Benchmark for Cr2Te4O11 (P21/c)

### Volume
| source | value | notes |
|---|---|---|
| r2SCAN+U | 15.14 Å³/atom | calculated |
| r2SCAN | 15.1 Å³/atom | calculated |
| lab | 14.93 Å³/atom | diffraction |